DFT results

nickel chromium tin oxide NiCr2SnO6 (space group R3), -1.5% biaxial strain in the (11-20) plane
functional: r²SCAN
largest atomic spin magnetic moment: 2.895 μB
strain energy: 5.487 meV atom⁻¹
average in-plane stress (tensile positive): -5.434 GPa

Cr3As2O8 (space group P-1)
functional: r²SCAN
remark: not the ground state; doubtful: two programs disagree under PBEsol
largest atomic spin magnetic moment: 3.261 μB

CuZnS2O8 (space group C2/m), +2.25% biaxial strain in the (001) plane, other dimensions held
functional: r²SCAN
largest atomic spin magnetic moment: 0.735 μB
strain energy: 7.171 meV atom⁻¹
average in-plane stress (tensile positive): 4.332 GPa

strontium copper chromium sulfide SrCuCrS3 (space group P21/m), spins up-down-up-down
functional: HSE06
largest atomic spin magnetic moment: 2.984 μB

NiC2N2SeS (space group Cm), spins parallel
functional: r²SCAN+rVV10
largest atomic spin magnetic moment: 1.436 μB

CaMnPH (space group P63mc), on the lattice of CaCdPH
functional: r²SCAN
largest atomic spin magnetic moment: 4.328 μB

nickel vanadium oxide NiVO4 (space group Imma), -2.4% biaxial strain in the (001) plane
functional: r²SCAN
largest atomic spin magnetic moment: 0.862 μB
strain energy: 22.02 meV atom⁻¹
average in-plane stress (tensile positive): -15.14 GPa

rubidium molybdenum sulfide Rb4MoS4 (space group P-43m), +1.2% shear strain between [110] and [001]
functional: rSCAN
largest atomic spin magnetic moment: 1.180 μB

strontium cobalt palladium oxide SrCoPdO6 (space group P-31m), +2% uniaxial strain along [0001]
functional: HSEsol
largest atomic spin magnetic moment: 1.070 μB

CoGeO3 (space group R32), spins ferromagnetic
functional: HSE06
largest atomic spin magnetic moment: 2.651 μB
expt.: CoGeO3 (C2/c): ordered moment 4.39 μB (single crystal, for Co, 3 K, single-crystal neutron diffraction)

wolframite-type NiMoO4 (space group P2/c), at 20 GPa
functional: mBJ
largest atomic spin magnetic moment: 1.735 μB
expt.: NiMoO4 (C2/m) at ambient pressure: ordered moment 1.62 μB (for Ni, 1.5 K, neutron powder diffraction)

titanium rhodium cobalt germanide TiRhCoGe (space group R3m), -1.6% biaxial strain in the (0001) plane
functional: HSE06
largest atomic spin magnetic moment: 1.744 μB

copper vanadium chloride Cu2VCl6 (space group R3)
functional: r²SCAN+D3(BJ)
largest atomic spin magnetic moment: 1.599 μB

potassium vanadium bromide KV2Br6 (space group P-31m), spins alternating (11-20) planes
functional: SOGGA
largest atomic spin magnetic moment: 2.252 μB

H4MnP3NS6 (space group R3)
functional: HSE06
largest atomic spin magnetic moment: 4.542 μB

Ni4SnSiO8 (space group F-43m), spins up-up-down-down
functional: r²SCAN
largest atomic spin magnetic moment: 1.665 μB
total energy relative to the ferromagnetically initialised calculation: 11.84 meV per Ni atom